Computed values

Q: What does DFT (PBE) give for Cs2CeI6 [P4/mnc]?
A: The calculated band gap is 0.85 eV.

Task: estimate the r2SCAN meta-GGA result for Cr₃CsSb₅ [Amm2].
Answer: density 5.71 g/cm³, energy above competing phases 104 meV/atom, cohesive energy 2.80 eV/atom and states at Fermi level 0.60 per eV per atom

Task: estimate the DFT (PBE) result for double perovskite cesium sodium yttrium chloride.
Answer: volume 32.4 Å³ per atom
When it is measured, the volume is 30.97 Å³/atom (diffraction).

Q: What does r2SCAN meta-GGA give for Co₃Hf [Fm3̄m]?
A: The net moment is 1.07 μB per atom.
Experiment gives Co3Hf (C15, Fd-3m) a saturation moment per atom of 0.09 μB.

Task: estimate the DFT (PBE) result for PtMo₄B₄ [P4̄m2].
Answer: net moment 0.00 μB per atom

Task: estimate the r2SCAN meta-GGA result for Bi₆Au₂U [R3̄m].
Answer: density 10.76 g/cm³, energy above competing phases 41 meV/atom, cohesive energy 3.01 eV/atom and states at Fermi level 0.41 per eV per atom

Q: What does r2SCAN meta-GGA give for Ni₂NpGe₂ [I4/mmm]?
A: The density is 10.28 g/cm³, the cohesive energy is 4.86 eV/atom and the states at Fermi level is 0.73 per eV per atom.

Q: What does GLLB-SC give for chalcopyrite BeSiAs₂?
A: The calculated band gap in GLLB-SC is 1.74 eV.